First-principles data

hybrid DFT (HSE06) run on AuBrCa₂O₂ in #166, -1.5% biaxial strain in the (0001) plane finished: calculated Eg^dir = 4.023 eV, energy relative to the unstrained structure = 3.647 meV/atom, half-trace of the in-plane stress tensor (compression negative) = -1.986 GPa
r2SCAN0 run on GaN₆Sc₄Y in #164 finished: calculated Eg^dir = 3.189 eV
B1WC run on InS in Pnnm, +1% biaxial strain in the (001) plane, other dimensions held finished: calculated Eg^dir = 2.569 eV [measured: unstrained InS (orthorhombic, Pnnm): smallest direct gap 2.58 eV (single crystal, 10 K, optical absorption)]
hybrid DFT (HSE06) run on scheelite-type hafnium orthosilicate in #88, +2.4% biaxial strain in the (110) plane, other dimensions held finished: calculated Eg^dir = 6.699 eV
DFT (LDA) run on Al₃Hf₂Ir₃Mg₃Ti in #44, -0.75% biaxial strain in the (001) plane finished: calculated Eg^dir = 1.228 eV
HLE17 run on Pb2MgSnS4 in P2/m, on the lattice of Pb2MgSnSe4 finished: calculated Eg^dir = 1.138 eV
r2SCAN+D3(BJ)-ATM run on Ba₂Cu₂SSeTe in #8, +1% biaxial strain in the (001) plane finished: calculated Eg^dir = 1.259 eV
SCAN run on BeSe in P42/mnm finished: calculated Eg^dir = 3.861 eV [measured: BeSe (zincblende, F-43m): smallest direct gap 5.5 eV (direct gap at zone centre)]
hybrid DFT (HSE06) run on BAl3P3As in Pmm2 finished: calculated Eg^dir = 1.561 eV, directional harmonic mean hole mass ⟨1/mh*⟩⁻¹ = 0.325 mₑ
r2SCAN+rVV10 run on beta-lutetium disilicate, at 16 GPa finished: calculated Eg^dir = 5.119 eV [measured: Lu2Si2O7 (C2/m) at ambient pressure: optical gap 7.15 eV (10 K, exciton peak in synchrotron VUV luminescence excitation)]
hybrid DFT (HSE06) run on K2TaNbO6 in Imm2, +2% biaxial strain in the (010) plane finished: calculated Eg^dir = 3.748 eV
mBJ run on CsPbO6I in P312, at 5 GPa finished: calculated Eg^dir = 3.276 eV